{"compound": "Cu2ZnSiS4", "space_group": "Pmn21", "method": "B3LYP", "a [Å]": 7.466, "unit-cell parameter b [Å]": 6.589, "unit cell dimension c [Å]": 6.241, "observed": "a = 7.437, b = 6.4, c = 6.139 Å (296 K, diffraction, on the paper's own axes)"}
{"compound": "SnSr2S3F2", "space_group": "#62", "method": "HSE", "a [Å]": 5.969, "unit-cell parameter b [Å]": 18.964, "unit cell dimension c [Å]": 5.992, "observed": "a = 5.936, b = 18.842, c = 5.949 Å (diffraction, on the paper's own axes)"}